First-principles data

formula & space group & case & theory & remark & result & lab value \\
\hline
wurtzite ZnO & P6_3mc & - & r²SCANh & - & optical permittivity ε_opt 3.91 & electronic permittivity = 3.75 (wurtzite) \\
CuSO4 & Pnma & - & rVV10 & - & heat of formation -1.1 eV atom⁻¹ & formation enthalpy = -769.9 kJ/mol (orthorhombic, 298 K) \\
rutile CoF2 & - & - & PBE & - & heat of formation -1.7 eV atom⁻¹ & formation enthalpy = -671.5 kJ/mol (tetragonal, 298 K) \\
CsCl-type CsI & Pm-3m & on the r2SCAN+rVV10 structure & r²SCAN & - & optical permittivity ε_opt 3.20 & electronic permittivity = 3.09 (low temperature) \\
filled skutterudite Ru4CeP12 & - & - & rVV10 & - & net spin moment 0.0 μB per atom & - \\
AuCu3-type Pd3La & - & - & r²SCAN0 & - & lattice parameter a 4.190 Å & a = 4.228 Å (diffraction) \\
cubic BaZrO3 & Pm-3m & on the r2SCAN structure & an optimally tuned hybrid with spin-orbit coupling & - & theoretical Eg 5.3 eV & band gap = 5.0 eV (perovskite, powder, optical spectroscopy) \\
cubic TaKO3 & Pm-3m & - & PBE0 & of the electrons alone, at long wavelengths & refraction index 2.12; double refraction 0.000 & refractive index = 2.14 (single crystal, long-wavelength electronic limit n_inf, extrapolated) \\